Calculated properties

compound & space group & case & functional & remark & result & experiment \\
\hline
Ru3Co & P-6m2 & - & DFT (r2SCAN) & - & magnetization M 0.4 μB/atom & - \\
SnPbS4 & P3m1 & - & DFT-PBE & doubtful: it includes the strain energy of another functional's geometry & formation energy from the elements -0.1 eV per atom & - \\
SnSiO$_4$ & P6$_3$, #173 & - & PBE+D3(BJ) & doubtful: it includes the strain energy of another functional's geometry & formation energy from the elements -2.0 eV per atom & - \\
ruthenium platinum nickel silicide (Ru$_2$PtNiSi$_4$) & Pm, #6 & - & DFT (r2SCAN) & - & calculated energy gap 0.0 eV & - \\
calcium strontium lead oxide (CaSrPb$_2$O$_6$) & P4/mmm, #123 & - & SevenNet-l3i5 (machine-learned potential) & without LO-TO splitting & highest-frequency Γ mode without LO–TO splitting 628 1/cm & - \\
lanthanum scandium oxide (LaScO$_3$) & I4/mcm, #140 & at 2.5 GPa & DFT-PBE & - & calculated energy gap 3.3 eV & LaScO3 (Pnma) at ambient pressure: band gap = 6.0 eV (onset of optical conductivity) \\
AuSbAsBr & P3m1, #156 & at 2 GPa & PBE+D3(BJ) & - & density of states within about 0.4 eV of the Fermi energy 0.447 states/eV per atom & - \\
cadmium zinc selenide (CdZnSe$_2$) & P3m1, #156 & +1% biaxial (0001) strain at constant perpendicular cell length & PET-MAD-S 1.6 (machine-learned potential) & - & frequency of the lowest Γ-point optical mode (negative values denote imaginary frequencies) 45.96 1/cm & - \\
Ni3S2 & R32 & - & RPBE+SOC & - & density of states within about 0.2 eV of the Fermi energy 0.389 states/eV per atom & - \\
scandium aluminum nitride (Sc$_5$AlN$_6$) & P31m, #157 & - & PET-OMat-S (machine-learned potential) & - & frequency of the lowest Γ-point optical mode (negative values denote imaginary frequencies) 208.4 1/cm & - \\
titanium niobium nitride (TiNbN$_2$) & P4/mmm, #123 & - & DFT-PBE & - & atomic volume 10 Å³/atom & - \\
CsSbF$_6$ & R$\bar{3}$, #148 & - & HSE06@PBE & - & calculated energy gap 7.7 eV & - \\